Calculated properties

## InO4W in Cmmm, orthorhombic, +1% uniaxial strain along [010]
PBEsol results
density of electronic states g(E) within roughly 0.2 eV on either side of the Fermi level: 0.222 states/eV per atom
energy relative to the unstrained structure: 0.879 meV/atom
σ_uniaxial (tensile > 0): 2.558 GPa

## AlNi12Si3 in P4/mmm, tetragonal, +4.5% uniaxial strain along [001]
r2SCAN results
average transverse strain: -1.389 %

## hexagonal PdTe
MACE-MPA-0 (machine-learned potential) results
bulk modulus B_0: 88 GPa

## Ni2PtRu6 in P-3m1, trigonal
r2SCAN results
density of electronic states g(E) within roughly 0.2 eV on either side of the Fermi level: 1.227 states/eV per atom

## LiLu2FeO6 in R-3, spins parallel
PBEsol+U results
maximum spin magnetic moment on a single atom: 2.634 μ_B

## rutile TiO2 in P42/mnm
SevenNet-0 (machine-learned potential) results
ΔE_f: -3.06 eV/atom
experiment: formation enthalpy -943.9 kJ/mol (298 K, CODATA review of thermochemical data)

## BBrO3Sr2 in P321, trigonal
LAK results
electron effective mass: 0.53 m_0

## CaInBr3 in R3m
TASK results
electron effective mass: 0.84 m_0

## Ti4NbMoNi2 in P4/mmm
r2SCAN+rVV10 results
atomic volume: 14.8 Å^3/atom

## Ba2P2Sn in Immm, orthorhombic
PBEsol results
ΔE_f: -0.84 eV/atom

## GaSb2Se in C2/m, monoclinic
HSE06 results
computed smallest valence-to-conduction band gap at the same k-point: 0.926 eV

## AsCoFe in P-62m, hexagonal
rSCAN results
magnetic moment per atom: 1.00 μ_B/atom

## Al4Co2Pd in Imm2, orthorhombic
HSE03 results
atomic volume: 13.2 Å^3/atom

## CsIrS2 in P63/mmc
HISS results
atomic volume: 21.9 Å^3/atom

## Zr2WGe6 in C222
r2SCAN results
atomic volume: 16.9 Å^3/atom

## BaO9Si4 in C2, monoclinic
r2SCAN+rVV10 results
electron effective mass: 0.70 m_0

## AuTi4Zn3 in P4/mmm, tetragonal
r2SCAN results
crystallographic density D_x: 7.778 g/cm3
mean NN distance: 2.754 Å
a: 2.877 Å
unit-cell edge length c: 15.08 Å
mean bond length between the Zn site and its 12 nearest neighbours: 2.789 Å

## O6Pb2ScTa in I4/m, tetragonal
HSE06 results
computed band-gap energy: 3.41 eV

## CdF4H2 in C2/m, monoclinic, at 2.5 GPa
HSE06+BSE results
E_B of the lowest-lying direct exciton: 1.165 eV
index of refraction n at a wavelength of 589 nm accounting for electron-hole attraction: 1.532

## Nb4O7S in R3, rhombohedral
PBEsol results
density of electronic states g(E) within roughly 0.4 eV on either side of the Fermi level: 0.591 states/eV per atom

## F9GaSc2 in P-3m1, trigonal
r2SCAN results
atomic volume: 15.4 Å^3/atom

## AuCo2Sn in P4/mmm, tetragonal, -2% biaxial strain in the (100) plane
PBEsol results
lowest zone-center optical phonon frequency (negative if imaginary): 90.23 cm-1

## CoCr2Se4 in C2/m, monoclinic, +1.5% biaxial strain in the (001) plane
PBEsol results
atomic volume: 17.5 Å^3/atom

## AgCdS4Sb in I-4, tetragonal, on the lattice of AgCdPS4
r2SCAN results
elastic stiffness coefficient c13: 35.06 GPa
elastic stiffness coefficient c33: 38.35 GPa
elastic stiffness coefficient c44: 15.74 GPa
Hill-averaged Poisson ratio: 0.393
longitudinal wave velocity of the polycrystalline aggregate: 3.227 km s⁻¹
transverse sound velocity v_t of the polycrystalline aggregate: 1.354 km s⁻¹

## Ti4Si5Ge3 in Cm
PET-OMat-S (machine-learned potential) results
atomic volume: 15.1 Å^3/atom

## Ba2O6RuZn in Fm-3m, cubic
SevenNet-0 (machine-learned potential) results
remark: not the ground state
G_Hill: 44.80 GPa
E_VRH: 119.4 GPa
Hill-averaged Poisson ratio: 0.332
longitudinal wave velocity of the polycrystalline aggregate: 5.232 km s⁻¹
transverse sound velocity v_t of the polycrystalline aggregate: 2.622 km s⁻¹
Debye temperature from elastic constants: 366.1 K

## C4H12Br4FeP in F-43m, at 0.5 GPa
HSE06+D3 results
atomic volume: 14.8 Å^3/atom

## ErAuAg in I4mm
HSE06 results
computed band-gap energy: 0.00 eV

## C4H8N10O8 in P-1, triclinic, +3% biaxial strain in the (001) plane, other dimensions held
HSE06+D3(BJ) results
computed band-gap energy: 3.78 eV

## CaAgBi in P63/mmc
rev-vdW-DF2 results
atomic volume: 27.7 Å^3/atom

## MoReS6Ti in P3m1, trigonal
r2SCAN+rVV10 results
magnetic moment per atom: 0.08 μ_B/atom

## Ta2Ir in I4/mmm, +2% uniaxial strain along [001]
MS2 results
atomic volume: 16.6 Å^3/atom